First-principles data

| compound | symmetry | case | method | remark | maximum zone-center phonon frequency (no LO-TO splitting) [cm⁻¹] | expt. |
|---|---|---|---|---|---|---|
| orthorhombic Al1 Cu1 Ga1 Ti1 | #47 | - | PET-MAD-S 1.6 (machine-learned potential) | without LO-TO splitting | 359 | - |
| rhombohedral Ge3 S2 Se3 Sn2 | #160 | at 0.5 GPa | DFT-PBEsol | without LO-TO splitting | 241 | - |
| rhombohedral Hg1 Se2 Zr1 | #166 | - | DFT-PBEsol | without LO-TO splitting | 256 | - |
| trigonal Ag1 F6 Ga1 Sn1 | #143 | +1.5% biaxial strain in the (0001) plane | DFT-PBEsol | without LO-TO splitting | 494 | - |
| orthorhombic Cr1 Nb1 Ta1 | #74 | - | MACE-MPA-0 (machine-learned potential) | without LO-TO splitting | 224 | - |
| monoclinic As3 Cd1 Ge1 In2 Sb1 | #8 | +1.5% uniaxial strain along [010] | SevenNet-l3i5 (machine-learned potential) | without LO-TO splitting | 221 | - |
| trigonal Hg1 S2 Sn1 | #156 | +1% uniaxial strain along [11-20] | DFT-r2SCAN | doubtful: it relaxed to a cell whose proportions differ from the given one's by over 8%; without LO-TO splitting | 347 | - |
| tetragonal Ga2 La1 Lu1 Zr1 | #119 | at 2 GPa | PET-OMat-S (machine-learned potential) | without LO-TO splitting | 217 | - |
| tetragonal SrTiO3 | I4/mcm | - | DFT (LDA) | without LO-TO splitting | 855 | SrTiO3 (cubic perovskite, Pm-3m): highest zone-centre phonon 546.1 cm⁻¹ (single crystal, 300 K, FTIR reflectivity) |
| ZrCuSi2 | P4/nmm | - | DFT-PBEsol | without LO-TO splitting | 365 | - |
| trigonal Cs2 Lu1 S4 Y1 | #164 | - | r2SCAN+D3(BJ)-ATM | without LO-TO splitting | 308 | - |
| rhombohedral tin disulfide | #166 | +1.6% biaxial strain in the (0001) plane, other dimensions held | PET-MAD-S 1.6+D3(BJ) (machine-learned potential) | without LO-TO splitting | 360 | unstrained SnS2 (P-3m1): highest zone-centre phonon 339 cm⁻¹ (single crystal, room-temperature far-infrared reflectivity) |